DFT results

With LDA, we obtain for C₂₃H₂₅NO₄ (P1̄, No. 2) a calculated band gap of 1.83 eV.

With HSE06+D3(BJ), we obtain for TiNb₃Se₈ (P3̄m1, No. 164) (remark: doubtful: it includes the strain energy of another functional's geometry) an enthalpy of formation of -0.99 eV atom⁻¹.

With r²SCAN, we obtain for α-Ta₂C (-4.5% biaxial strain in the (10-10) plane, other dimensions held) (remark: doubtful) a Fermi velocity averaged over the Fermi surface of 4.644 10⁵ m/s.

With LDA, we obtain for VMnCoNi (Pmmm, No. 47) a magneto-crystalline anisotropy energy per atom (positive values indicate an easy axis) of -0.013 meV atom⁻¹, a magneto-crystalline anisotropy energy (MAE) per volume (positive values favour an easy axis) of -0.198 MJ/m³, an orbital magnetic moment μ_L of the most magnetic species of 0.015 Bohr magnetons, a polycrystalline Poisson's ratio ν (Hill average) of 0.276, an isotropic aggregate V_P of 7.145 km s⁻¹ and an isotropic aggregate V_S of 3.972 km s⁻¹.

Calculations on Sc₂Zr₃N₄ (P3̄m1, No. 164) with rSCAN yield a volume per atom of 13.1 Å3/atom.

With HISS, we obtain for La6Co2Pd (P-31m) a volume per atom of 33.9 Å3/atom.

Calculations on Ni₅BiIn₉ (P31m, No. 157) with PBEsol yield a density of states N(E) averaged over approximately E_F ± 0.4 eV of 0.442 states/eV per atom.

With PBEsol, we obtain for Pt₄Cu₃Al (I4/mmm, No. 139) an enthalpy of formation of -0.44 eV atom⁻¹.

With PBEsol, we obtain for SrCoCu₄ (P6̄m2, No. 187) an enthalpy of formation of 0.08 eV atom⁻¹.

With r²SCAN, we obtain for Hf₃Fe (Cmcm, No. 63) (+1% biaxial strain in the (001) plane) an a-axis lattice constant of 3.251 Å, a lattice constant b of 10.93 Å, a unit-cell edge length c of 8.658 Å, a density ρ of 12.77 g/cc, a ⟨d_NN⟩ of 2.565 Å and a shortest Hf–X distance (X in the first shell) of 2.548 Å.

Calculations on C₂Cl₁₆Si₆ (P1̄, No. 2) with r2SCAN+D3(BJ)-ATM (remark: doubtful) yield an electron effective mass of 1.44 m0.

Calculations on NiCr₂TiSe₆ (R3, No. 146) with HSE06 yield a largest atomic spin magnetic moment of 3.123 Bohr magnetons.

With r²SCAN, we obtain for Zr₂GeC MAX phase (P6₃/mmc, No. 194) a compression modulus of 152 GPa.

With rSCAN, we obtain for FePt₆Hg (P4/mmm, No. 123) a magnetization M of 0.61 μB/atom.

With r2SCAN+rVV10, we obtain for Ge₂BiSe₃ (C2/m, No. 12) a calculated direct band gap of 0.530 eV.

Calculations on Ti₆IrBi (Pm3̄, No. 200) (at 1.5 GPa) with r²SCAN yield a volume per atom of 16.7 Å3/atom.

With PBEsol, we obtain for SrTaBr₇ (P2₁/m, No. 11) (remark: doubtful: the cells may differ in a second way, such as a distortion that only some of them made, so their differences needn't come from the stated change) a directionally averaged hole effective mass (harmonic mean) of 3.279 m0.

Calculations on LiAlZr₂O₆ (Pmm2, No. 25) with vdW-DF-cx yield a calculated band gap of 2.20 eV.

With MACE-MPA-0 (machine-learned potential), we obtain for Pu₂O₃ (P3̄m1, No. 164) (+1.2% uniaxial strain along [11-20]) an E_strained − E_unstrained of 0.537 meV atom⁻¹ and a uniaxial stress (+ tensile, − compressive) of 0.980 GPa.

Calculations on Co₂Pd₃Fe (Pmm2, No. 25) (-1% uniaxial strain along [001]) with MACE-MPA-0 (machine-learned potential) yield a volume per atom of 13.6 Å3/atom.

Calculations on TiV₃Co₄Ge₄ (Pm, No. 6) with HSE06 yield a volume per atom of 12.6 Å3/atom.

Measurements on unstrained TeO3 (R-3c) find a volume of 11.35 Å³/atom (diffraction). Calculations on TeO3 (R-3c) (-1.6% uniaxial strain along [0001]) with SG4 yield a volume per atom of 11.7 Å3/atom.

With LDA, we obtain for TiTe₃ (P4/mmm, No. 123) a calculated band gap of 0.00 eV.

With PET-OMat-S (machine-learned potential), we obtain for Pt₂CoPdNi₄Si₄ (Amm2, No. 38) (+0.5% biaxial strain in the (001) plane) a volume per atom of 12.6 Å3/atom.

With r²SCAN, we obtain for Cd3ZnSe4 (C2/m) an enthalpy of formation of -0.60 eV atom⁻¹.

Calculations on CrPtF₆ (P1̄, No. 2) with r²SCAN yield a compression modulus of 49 GPa.

With PBEsol0, we obtain for C8H4Cl2N2 (C2/c) a calculated band gap of 4.15 eV.

Calculations on Mn₂Zr₂CSi₂ (I4/mmm, No. 139) with r²SCAN (remark: doubtful) yield an enthalpy of formation of -0.65 eV atom⁻¹.

Calculations on HfTaTi₂O₈ (C2/m, No. 12) (+4.5% biaxial strain in the (001) plane) with r²SCAN yield a maximum first-shell bond length around oxygen of 2.114 Å and a strain perpendicular to the (001) plane of -5.424 %.

With LDA, we obtain for a sheet of InB3N2P2 (remark: doubtful) a VBM depth below vacuum of 5.06 eV.

Calculations on NiAuIn₄ (P4/mmm, No. 123) with SCAN (remark: doubtful: it includes the strain energy of another functional's geometry) yield an enthalpy of formation of -0.29 eV atom⁻¹.

When InS (Pnnm) is measured, the volume is 23.29 Å³/atom (diffraction). With LDA, we obtain for orthorhombic InS (Pnnm) a volume per atom of 22.2 Å3/atom.